As2Ba3Sb2SrZn2 in Pm, no. 6 by PET-OMat-S (machine-learned potential) (remark: without LO-TO splitting) -> ω_max(Γ) 239 cm-1
AlAs2In3Sb2 in Pmm2, no. 25, +3% strain along [010], no Poisson relaxation by r²SCAN (remark: without LO-TO splitting) -> ω_max(Γ) 313 cm-1
intermetallic ScNi4Cu in F-43m, no. 216, P = 6 GPa by r²SCAN (remark: without LO-TO splitting) -> ω_max(Γ) 421 cm-1
beryllium zinc sulfide BeZnS2 in Pmc21, no. 26 by r²SCAN (remark: without LO-TO splitting) -> ω_max(Γ) 575 cm-1
intermetallic Sc4Au3In in R-3m, no. 166, P = 4.5 GPa by HSE (remark: without LO-TO splitting) -> ω_max(Γ) 238 cm-1
hafnium nickel silicide HfNi2Si2 in I4/mmm, no. 139 by GGA-PBEsol (remark: without LO-TO splitting) -> ω_max(Γ) 520 cm-1
WMoTaC3 in P-6 by r²SCAN (remark: without LO-TO splitting) -> ω_max(Γ) 658 cm-1
β-cuprous mercuric iodide, uniaxially strained by +1.5% along [001] by HSE (remark: without LO-TO splitting) -> ω_max(Γ) 128 cm-1
niobium tantalum carbide NbTa2C2 in R-3m, no. 166 by PET-OMAD-S (machine-learned potential) (remark: without LO-TO splitting) -> ω_max(Γ) 630 cm-1
scandium zinc silicide Sc2ZnSi2 in P4/mbm, no. 127 by GGA-PBEsol (remark: without LO-TO splitting) -> ω_max(Γ) 455 cm-1
magnesium aluminum selenide Mg2Al2Se5 in P-3m1, no. 164 by SevenNet-l3i5+D3(BJ) (machine-learned potential) (remark: without LO-TO splitting) -> ω_max(Γ) 481 cm-1
potassium lithium oxide KLiO in F-43m, no. 216, at the lattice parameters of LiAgO by LDA (remark: without LO-TO splitting) -> ω_max(Γ) 469 cm-1
BrF2K in P63/mmc, no. 194 by GGA-PBEsol (remark: without LO-TO splitting) -> ω_max(Γ) 513 cm-1
Br6LuSb in C2, no. 5 by MACE-MPA-0+D3(BJ) (machine-learned potential) (remark: without LO-TO splitting) -> ω_max(Γ) 190 cm-1
zinc gallium selenide Zn3Ga2Se6 in R3, no. 146, uniaxially strained by +1% along [0001] by r²SCAN (remark: without LO-TO splitting) -> ω_max(Γ) 249 cm-1
Cl6NaRbTe in P312, no. 149, uniaxially strained by -2.4% along [1-100] by r²SCAN+D3(BJ) (remark: without LO-TO splitting) -> ω_max(Γ) 282 cm-1
lead disulfide in Fd-3m, no. 227, at the lattice parameters of SnS2 by GGA-PBEsol (remark: without LO-TO splitting) -> ω_max(Γ) 267 cm-1
Pb4MgS5 in R-3m by HSE (remark: without LO-TO splitting) -> ω_max(Γ) 287 cm-1
AlIn2N3 in Imm2 by GGA-PBEsol (remark: without LO-TO splitting) -> ω_max(Γ) 672 cm-1
intermetallic LaMnFePb2 in I-4m2, no. 119 by GGA-PBEsol (remark: not the ground state; without LO-TO splitting) -> ω_max(Γ) 194 cm-1
cesium rubidium calcium hydride CsRbCaH4 in I4mm, no. 107, [100]–[001] shear strain: +4.5% by GGA-PBEsol (remark: without LO-TO splitting) -> ω_max(Γ) 1116 cm-1
β-tungsten silicide, +2% (10-10) biaxial strain, out-of-plane dimension fixed by GGA-PBEsol (remark: without LO-TO splitting) -> ω_max(Γ) 399 cm-1; vs lab value: WSi2 (I4/mmm): highest zone-centre phonon = 450 cm⁻¹ (film, Raman scattering)
zirconium titanium nickel germanide ZrTiNi2Ge4 in P4mm, no. 99 by HSE (remark: without LO-TO splitting) -> ω_max(Γ) 271 cm-1
C3NbSiW in P3m1, no. 156, -0.8% biaxial strain parallel to (10-10) by GGA-PBEsol (remark: without LO-TO splitting) -> ω_max(Γ) 756 cm-1